Computed values

According to DFT-HSE06, the (0001) surface of Ir7Rh2 [P-31m] (13.2 Å film) has a computed band gap of 0.00 eV.
When PbO2 (P42/mnm) is measured, the volume is 13.87 Å³/atom (diffraction). At the SevenNet-l3i5 (machine-learned potential) level, beta-PbO2 shows a volume of 14.7 Å³ per atom.
According to DFT-PBEsol, Ca2CdAsBi [Cmc21] (remark: doubtful: the gap is so narrow that the bands may be inverted) has a hole mass (harmonic mean over directions) of 0.092 m_e.
At the DFT-HSE06 level, a (001)-oriented film of Co-Ni-Al compound CoNi2Al2 (≈7-Å-thick layer with the outermost Ni substituted by Cu, indices in the ordered crystal's lattice basis) shows a density of states within about 0.2 eV of the Fermi level of 0.255 states/eV per atom, a spin polarisation near the Fermi level of 7.64 % and a largest spin moment on one atom of 0.794 μB.
According to AM05, a hafnium-on-titanium substitution (site 2 of 2) in Ti3C2N [C2/m] (1 out of 15) (remark: doubtful: it includes the strain energy of another functional's geometry) has a substitution energy of 0.27 eV.
At the vdW-DF2 level, a copper-on-silver substitution in lanthanum silver antimonide La5Ag2Sb [I4/mcm] (1 out of 8) (remark: doubtful: it includes the strain energy of another functional's geometry) shows a substitution energy of 0.12 eV.
According to r²SCAN+SOC, a neutral missing carbon atom in zirconium lead carbide Zr2PbC [P63/mmc] (32-site supercell) has a density of states within about 0.4 eV of the Fermi level of 0.479 states/eV per atom.
According to EV93, the (100) surface of InAl5As6 [C2] (6.1 Å film) has an ionization potential of 5.15 eV.